[DFT-LDA] Ga4TeSe2S (P3m1), P3m1-ordered, unlike-pair fraction 25%: hole mass (harmonic mean over directions) = 0.273 m_e
[PBEsol+SOC] TiMo (Cmmm), at 4 GPa: density of states at the Fermi level = 1.147 states/eV per atom, mean Fermi velocity = 4.446 10⁵ m/s
[PBE+D3] CuCNSe (R3m): volume = 20 Å³ per atom
[DFT (PBEsol)] Cu2NiCo (P4mm): net moment = 0.5 μB per atom
[vdW-DF-cx] r-boron nitride: volume = 9 Å³ per atom [measured: BN (F-43m): volume = 5.91 Å³/atom (diffraction)]
[DFT (PBE)] Al3Ga2YN6 (Cm): mean distance from the Y site to its 4 nearest neighbours = 2.209 Å
[r2SCAN meta-GGA] NaCuSc2Te4 (P4/mmm) (remark: without LO-TO splitting): top optical phonon = 250 cm⁻¹
[PET-OMat-S (machine-learned potential)] CsCl-type LiAu (Pm-3m): volume = 15 Å³ per atom
[r2SCAN meta-GGA] IrTa3O8 (P2/m) (remark: doubtful: it includes the strain energy of another functional's geometry): energy of formation = -2.4 eV per atom
[PET-OMat-S+D3(BJ) (machine-learned potential)] LaKO2 (R-3m), +2.4% (10-10) biaxial strain: volume = 19 Å³ per atom [measured: unstrained LaKO2 (R-3m): volume = 18.49 Å³/atom (diffraction)]
[DFT (PBE)] Cs2LiInCl6 (Fm-3m): volume = 29 Å³ per atom [measured: Cs2LiInCl6 (R-3m): volume = 28.02 Å³/atom (diffraction)]
[WC] lithium metathioborate (P3m1): theoretical band gap = 0.7 eV
[DFT (PBEsol)] Cu4AgPt (Cm): energy of formation = 0.0 eV per atom
[GW (G0W0 from PBEsol)] ordered Ge0.5Si0.5O2 (Cmmm), +1% (100) biaxial strain: theoretical smallest direct gap = 4.740 eV
[r2SCAN meta-GGA] HfZr3O8 (P-4m2): lattice constant a = 3.592 Å, lattice constant c = 10.43 Å, density = 7.160 g/cm³, mean distance to the nearest neighbour = 2.070 Å
[DFT (PBEsol)] ZnHf (Pm-3m): shear modulus (Hill average) = 52.13 GPa, Young's modulus (Hill average) = 137.8 GPa, elastic constant C11 = 160.4 GPa, elastic constant C12 = 112.4 GPa, elastic constant C44 = 87.10 GPa, Poisson's ratio (Hill average) = 0.321